Pb3Zn3(TeO6)(PO4)2 (P321): theory against experiment

Density. Calculations give 6.35 g/cm³ with hybrid DFT (HSE06), 6.54 g/cm³ with r2SCAN+rVV10, 6.44 g/cm³ with DFT (r2SCAN) and 6.47 g/cm³ with r2SCANh. In the lab it is 6.469 g/cm³ (trigonal, X-ray density, X-ray diffraction).

Volume. Calculations give 13.59 Å³/atom with r2SCAN+rVV10, 13.74 Å³/atom with r2SCANh, 14 Å³/atom with hybrid DFT (HSE06) and 13.81 Å³/atom with DFT (r2SCAN). In the lab it is 13.74 Å³/atom (293 K, diffraction).

Band gap. Calculations give 3.71 eV with r2SCAN+rVV10, 4.58 eV with r2SCANh, 5.53 eV with DD-r2SCANH with spin-orbit coupling, 3.78 eV with DFT (r2SCAN) and 4.72 eV with hybrid DFT (HSE06). Measurements give 4.9 eV (trigonal).